First-principles data

| compound | space group | system | observed | functional | result |
|---|---|---|---|---|---|
| IrZnIn$_2$ | P6$_3$/mmc | - | - | r2SCAN+SOC | formation energy -0.2 eV/atom |
| CaBiO2I | I4mm | on the lattice of PbBiO2I | - | mBJ | median photon energy of the optical transitions 6.828 eV |
| Ir6SiGe | I-42m | +2.25% uniaxial strain along [001] | - | r²SCAN | lattice parameter a 5.227 Å; c lattice constant 8.262 Å; density ρ 18.45 g/cm^3; mean NN distance 2.497 Å; shortest Si nearest-neighbour distance 2.449 Å; longest Si–X distance (X = first-shell neighbor) 2.614 Å |
| SrIrGe$_2$ | R$\bar{3}$m | - | - | PBEsol | calculated band gap 0.0 eV |
| Be$_4$TeO$_3$ | Amm2 | - | - | r²SCAN | formation energy -1.7 eV/atom |
| TiZnIn$_2$ | P4/mmm | - | - | rMS-RPBEl | formation energy -0.2 eV/atom |
| CsCl-type SrTe | Pm$\bar{3}$m | - | - | MS2 | volume 34 Å3/atom |
| NaGeSb | P6$_3$mc | +2% biaxial strain in the (0001) plane | - | vdW-DF-cx | strain energy 3.545 meV/atom; average in-plane stress (tensile positive) 1.008 GPa |
| BN | Fmm2 | +2.25% shear strain between [001] and [100] | BN (hexagonal (layered), P63/mmc): smallest direct gap 6.42 eV (film, 300 K, photocurrent excitation spectroscopy) | LDA | calculated lowest direct bandgap 4.423 eV |
| hcp Sc | P63/mmc | - | shear modulus 29.4 GPa (298 K), Young's modulus 74.4 GPa (hexagonal), C11 99.3 GPa (hcp, single crystal, 298 K), C12 39.7 GPa (hcp, 300 K), C13 29.4 GPa (295 K, measured values compiled by Hearmon), C33 107 GPa (single crystal) | PET-OMAD-S (machine-learned potential) | Voigt–Reuss–Hill shear modulus 25.24 GPa; Hill-averaged Young's modulus 64.50 GPa; elastic stiffness constant C$_{11}$ 81.87 GPa; elastic stiffness constant C$_{12}$ 30.79 GPa; elastic stiffness constant C$_{13}$ 32.77 GPa; elastic stiffness constant C$_{33}$ 78.97 GPa |
| Al$_6$GaP$_3$As$_4$ | R3m | - | - | r2SCAN+SOC | volume 22 Å3/atom |
| Ba$_6$Se$_3$TeS$_2$ | C2/m | -1% biaxial strain in the (001) plane | - | PBEsol | strain energy 1.813 meV/atom; average in-plane stress (tensile positive) -0.841 GPa |